Computed values

According to r²SCAN, a (11-20) slab of calcium sulfide Ca4S3 (R-3m, rhombohedral) (9.9 Å film) has a mean distance to the nearest neighbour of 2.754 Å, a distance between the film's outermost nuclei of 7.996 Å and a shortest distance between two atoms of 2.701 Å.
At the PBEsol+SOC level, Zr2Ir3Ni3 (Pmmm) shows a density of states within about 0.4 eV of the Fermi level of 0.804 states/eV per atom.
At the r²SCAN level, a (0 1 0) slab of tungsten boride W2B3 (Imm2, orthorhombic) (12.3 Å film) shows a surface energy of 3.55 J/m2.
According to r²SCAN, chalcopyrite BeSiP2 has a bulk modulus of 100 GPa.
At the MACE-MPA-0 (machine-learned potential) level, strontium tellurate (P2/c, monoclinic) shows a volume of 15.1 Å³/atom. Experimentally, SrTeO4 (Pbcn) has a volume of 15.40 Å³/atom (295 K, diffraction).
According to optB88-vdW, the gold gallium telluride Au2GaTe3 (Cc, monoclinic) has a density of states within about 0.4 eV of the Fermi level of 0.389 states/eV per atom.
At the MS0 level, a 2D sheet of ordered Mg0.5Zn0.5Sn2O3 (Cm, monoclinic) (1 layer) (remark: doubtful: it includes the strain energy of another functional's geometry) shows an energy of formation of -1.44 eV/atom.
At the HSE level, the (110) surface of Ta4NbMo5 (P4/mmm) (4.5 Å film) (remark: doubtful) shows a density of states within about 0.2 eV of the Fermi level of 0.945 states/eV per atom.
According to vdW-DF3-opt2, a (10-10) slab of strontium gold indium germanide Sr3AuIn3Ge2 (P-62m, hexagonal) (19.6 Å film) has a density of states within about 0.2 eV of the Fermi level of 0.370 states/eV per atom.
According to r²SCAN, the (100) surface of CaMg2Cu2 (I4/mmm) (4.2 Å film) (remark: doubtful) has a work function of 3.34 eV.
According to HISS, the (110) surface of Sr2PdNiAs4 (Amm2) (7.8 Å film) has a density of states within about 0.2 eV of the Fermi level of 0.344 states/eV per atom.
According to HISS+SOC, the (1 0 0) ordered Rb0.5K0.5BiO2 surface (C2, monoclinic) (6.5 Å film) has an electron affinity of 1.93 eV.
At the MS1 level, the magnesium niobium nitride Mg2NbN3 (C2/c, monoclinic) shows a hole mass (harmonic mean over directions) of 0.638 m_e.
At the HSE level, a (001) film of Ca4LaSe5 (about 15 Å thick ({100} on the underlying cubic axes), with Zn for the outermost Ca) shows a density of states within about 0.2 eV of the Fermi level of 0.117 states/eV per atom.
According to r²SCAN, the (0001) tin surface (P63/mmc, hexagonal) (7.6 Å film, hydrogen-capped) has an electron affinity of 4.28 eV.
According to MS1, neutral H in an interstitial position (H_i) in zinc oxide (R3m, rhombohedral) (32-atom cell, O-rich) (remark: doubtful: it includes the strain energy of another functional's geometry) has a defect formation energy of 1.61 eV.
At the HSE level, Sr-site Ba (Ba_Sr) in strontium iridium gold carbide Sr2IrAuC (P4/mmm, tetragonal) (1 in 12) shows a substitution energy of 0.20 eV.
At the HISS level, the (110) surface of AgCu5 (P4/mmm) (5.6 Å film) shows a calculated band gap of 0.00 eV.
According to r²SCAN, the (010) surface of Zr8CN2 (C2/m) (11.5 Å film) has a work function of 3.02 eV.
At the GGA-PBEsol level, Mg7PbS4Se2Te2 (I4mm) shows a volume of 21.4 Å³/atom.
According to PET-OMat-S+D3(BJ) (machine-learned potential), a neutral N vacancy defect (v_N) (next to 2 Ge and 2 Si) in ordered Sn0.5GeSi1.5N4 (Imm2, orthorhombic) (28-atom cell, from the pure elements) has a defect formation energy of 3.36 eV.
At the r²SCAN level, Ni-site Bi (Bi_Ni) in spinel nickel germanate (1 in 8) shows a substitution energy of 3.64 eV.
At the GGA-PBEsol level, Co-site Ag (Ag_Co) in L12 Co3V (1 in 24) shows a density of states within about 0.4 eV of the Fermi level of 0.987 states/eV per atom.
At the r²SCAN level, the (100) surface of Ni4ZnAl (C2/m) (3.8 Å film) shows a surface energy of 2.44 J/m2.
At the HSE level, a slab cut parallel to the (110) plane of tungsten arsenide W5As4 (about 14 Å thick, with Bi for the outermost As) shows a work function of 3.92 eV.
According to r²SCAN, Si substituting for Sb in FrMnSb (P4/nmm) (1 in 8) has a calculated widest gap near the Fermi level of 0.559 eV and a calculated gap between filled and empty levels of 0.024 eV.
According to HSE, ordered ZnGeSb1.5As0.5 (C2, monoclinic) has a calculated band gap of 0.57 eV.
According to r²SCAN, a (1 0 0) slab of hafnium molybdenum nitride HfMoN2 (Pnma, orthorhombic) (5.4 Å film) has a surface energy of 2.86 J/m2.
At the GGA-PBEsol level, neutral interstitial N (N_i) in ordered Sc0.125In0.75Ga0.125N (Pm, monoclinic) (32-atom cell, from the pure elements) shows a defect formation energy of 1.75 eV.
According to GGA-PBEsol, a (1 0 0) slab of Zr-In compound Zr5In (Cmmm, orthorhombic) (4.4 Å film) has a density of states within about 0.2 eV of the Fermi level of 1.411 states/eV per atom.
At the HISS level, the (11-20) ordered Cd0.75Hg0.25Te surface (P3m1, trigonal) (6.9 Å film) shows an electron affinity of 3.50 eV.
At the PET-OMat-S (machine-learned potential) level, a neutral Zr-on-Mo antisite in Zr4MoIn3 (P4/mmm) (32-atom cell, from the pure elements) shows a defect formation energy of 0.82 eV.